Calculated properties

## stannite-type Cu2HgSnSe4
SOGGA results
V/N: 24 Å³ per atom
measured: volume = 24.25 Å³/atom (diffraction)

## tetragonal Cs2AgCuBr6 [No. 139]
HSE results
V/N: 34 Å³ per atom

## V3PdCu [I4mm], neutral Pd vacancy, 25-atom cell, from the pure elements
r²SCAN results
defect formation enthalpy ΔH_f: 2.0 eV

## La4N2SSe2 [C2/m], (010) surface, 4.0 Å film
PET-OMat-S (machine-learned potential) results
specific surface energy: 0.6 J/m^2

## BeZn4Se3Te2 [Imm2]
MS-PBEl results
hole eff. mass (directional harmonic avg.): 0.281 m_e

## cubic La3RhIn4 [No. 229]
HSE results
remark: doubtful: it includes the strain energy of another functional's geometry
energy of mixing ΔE_mix (reference states: RhIn and LaIn, both in space group Pm-3m): 354.2 meV atom⁻¹

## orthorhombic PdAg3 [No. 59], (100) slab, thickness t = 11.6 Å
TASK results
computed bandgap energy: 0.0 eV

## monoclinic GaSiP [No. 8]
DD-RSH-CAM results
computed bandgap energy: 1.6 eV

## tetragonal KAg2PSe4 [No. 121], (100) slab, thickness t = 10.3 Å
MS0 results
valence band maximum below the vacuum level: 4.8 eV

## orthorhombic Sn2OFBr [No. 67], (110) slab, thickness t = 7.7 Å
r²SCAN results
electron affinity (EA): 3.2 eV

## tetragonal Ir2PdGa3 [No. 123], (110) slab, thickness t = 8.2 Å
HSE results
remark: doubtful
near-Fermi-level density of states (DOS, window half-width ≈ 0.2 eV): 0.427 states/eV per atom

## Sn4TeS7, nanosheet
r²SCAN results
a-axis length: 7.451 Å
vertical distance between the top and bottom atoms: 3.336 Å